{"compound": "LiAlBr4", "space_group": "P-4m2", "method": "GW (G₀W₀@LDA)", "calculated minimum direct band gap [eV]": 1.638}
{"compound": "chalcopyrite CuGaSe2", "space_group": "I-42d", "system": "+0.5% uniaxial strain along [001]", "experimental value": "unstrained CuGaSe2 (chalcopyrite, I-42d): band gap = 1.67 eV (direct)", "method": "HSE06", "calculated minimum direct band gap [eV]": 1.358}
{"compound": "trigonal LiNbO3", "system": "biaxially strained by -1.2% in the (11-20) plane", "experimental value": "unstrained LiNbO3 (R3c): smallest direct gap = 3.9 eV (single crystal, 298 K, direct transition)", "method": "HSE06@PBE", "calculated minimum direct band gap [eV]": 5.460}
{"compound": "trigonal Y3GaN4", "space_group": "No. 156", "system": "under an applied pressure of 8 GPa", "method": "PBE", "calculated minimum direct band gap [eV]": 0.871}
{"compound": "CsLiZnF4", "space_group": "P4/mmm", "system": "at 2 GPa", "method": "mBJ", "calculated minimum direct band gap [eV]": 7.736}
{"compound": "NaSbSeTe", "system": "ultrathin sheet, uniaxial strain ε_xx = +2.4%, x ∥ shortest lattice vector", "method": "rev-vdW-DF2", "calculated minimum direct band gap [eV]": 0.556}
{"compound": "rhombohedral ScBiAl2O6", "space_group": "No. 146", "system": "+1.6% uniaxial strain parallel to [1-100]", "method": "B3LYP", "calculated minimum direct band gap [eV]": 4.692}
{"compound": "θ-Al2O3", "space_group": "C2/m", "system": "-0.8% biaxial strain in the (001) plane", "experimental value": "unstrained Al2O3 (hR10, R-3c): band gap = 8.7 eV (ceramic, >99% purity)", "method": "LDA", "calculated minimum direct band gap [eV]": 4.980}
{"compound": "trigonal TiAsCl", "space_group": "No. 156", "system": "biaxially strained by +3% in the (0001) plane, cell otherwise fixed", "method": "GW (G₀W₀@PBE)", "calculated minimum direct band gap [eV]": 1.605}
{"compound": "orthorhombic BN", "space_group": "No. 42", "experimental value": "BN (hexagonal (layered), P63/mmc): smallest direct gap = 6.42 eV (film, 300 K, photocurrent excitation spectroscopy)", "method": "GW (G₀W₀@PBE)", "calculated minimum direct band gap [eV]": 6.235}
{"compound": "hexagonal CdSe", "system": "-1% uniaxial strain parallel to [0001]", "experimental value": "unstrained CdSe (P63mc): band gap = 1.7 eV (bulk)", "method": "PW91", "calculated minimum direct band gap [eV]": 0.517}
{"compound": "tetragonal ordered Hf0.5Ti0.5O2", "space_group": "No. 115", "system": "using the HfZrO4 cell parameters", "method": "HSEsol", "calculated minimum direct band gap [eV]": 3.700}
{"compound": "tetragonal ordered Ge2.5Si0.5N4", "space_group": "No. 82", "system": "biaxially strained by +2% in the (001) plane, cell otherwise fixed", "method": "r2SCAN", "calculated minimum direct band gap [eV]": 2.383}
{"compound": "orthorhombic ordered W0.5Mo0.5Te2", "space_group": "No. 51", "method": "rev-vdW-DF2", "calculated minimum direct band gap [eV]": 0.792}
{"compound": "monoclinic HfSi3O8", "space_group": "No. 3", "system": "biaxially strained by +1.5% in the (001) plane, cell otherwise fixed", "method": "r2SCAN", "calculated minimum direct band gap [eV]": 5.203}
{"compound": "rhombohedral MoSTe", "space_group": "No. 160", "system": "biaxially strained by +2.4% in the (0001) plane, cell otherwise fixed", "method": "GW (G₀W₀@PBEsol)", "calculated minimum direct band gap [eV]": 1.559}